Task: estimate the PET-OMAD, Reuss's bound at 300 K, on a structure that the potential relaxed and DFT didn't result for Ta₄AlC₃ MAX phase.
Answer: bulk modulus K 219 GPa
In experiments on Ta4AlC3 (P63/mmc), the bulk modulus is 261 GPa (powder, anvil cell compression).

Q: What does BLYP give for cubic europium titanate?
A: The calculated band-gap energy is 0.00 eV.

Task: estimate the r2SCANh result for Co2FeGa (Fm-3m).
Answer: ΔHf -0.24 eV/atom
Measurements on Co2FeGa (Fm-3m) find a formation enthalpy of -103 kJ/mol, or -0.267 eV per atom (give or take 0.027, at 298 K, by direct synthesis calorimetry).

Q: What does DFT-PBEsol give for Ba₂V₂Te₂O₁₁ (P2₁/m, No. 11)?
A: The a is 7.457 Å, the length of lattice vector b is 7.641 Å, the unit cell dimension c is 9.527 Å and the crystallographic angle β is 93.65 deg.

Q: What does HSEsol give for Ba₂HgS₅ (Pnma, No. 62)?
A: The mean atomic volume is 26.9 A^3/atom.
When it is measured, the volume is 27.67 Å³/atom (293 K, diffraction).

Q: What does rev-vdW-DF2 give for tricobalt tetrasulfide (Fd-3m, No. 227)?
A: The m_spin(Co) is 0.00 μ_B.

Task: estimate the rVV10 result for Rb2CuVS4 (Fddd).
Answer: ΔHf -1.09 eV/atom

Task: estimate the DFT-HSE06 result for CuB2O4 (I-42d) (remark: of the electrons alone, at long wavelengths).
Answer: n 1.77 and birefringence δ 0.0219
Experiment gives it a refractive index of 1.75 (at 589 nm) and a size of the birefringence of 0.0031 (at 800 nm, 293 K, static birefringence at the 1.55 eV probe energy).

Q: What does PET-OMAD, harmonic, on a structure that the potential relaxed and DFT didn't give for rocksalt calcium sulfide (remark: without LO-TO splitting)?
A: The highest Γ-point phonon frequency is 230 cm^-1.
As measured, it has a highest zone-centre phonon of 229 cm⁻¹ (single crystal, infrared reflection).

Task: estimate the DFT-PBEsol result for rock-salt YbSe (Fm-3m).
Answer: a 5.722 Å
Experiment gives it a = 5.93 Å.

Task: estimate the HSEsol result for chalcopyrite copper gallium telluride.
Answer: a 5.988 Å and unit cell dimension c 11.895 Å
In experiments on it, a = 6 Å (chalcopyrite, 300 K).

Task: estimate the LC-ωPBE result for SnGeS₃ (P2₁/c, No. 14) (structure from r2SCAN with the rVV10 vdW correction).
Answer: calculated band-gap energy 6.62 eV
As measured, it has a band gap of 2.23 eV.

Task: estimate the BLYP result for olivine-type beryllium aluminate.
Answer: ΔHf -3.13 eV/atom
Experimentally, it has a formation enthalpy of -2301 kJ/mol (298 K, Kubaschewski's thermochemical tables).

Task: estimate the DFT-PBEsol result for LiCa₃OsO₆ (R-3c, No. 167).
Answer: calculated band-gap energy 0.67 eV

Q: What does MS2 give for B2 ruthenium aluminide (Pm-3m, No. 221)?
A: The bulk modulus K is 222 GPa.
In experiments on RuAl (Pm-3m), the bulk modulus is 208 GPa (polycrystal, experimental column of Table 8).

Task: estimate the vdW-DF3-opt2 result for orthorhombic YF3 (Pnma).
Answer: ΔHf -4.33 eV/atom
As measured, it has a formation enthalpy of -1718 kJ/mol (298.15 K, calorimetry).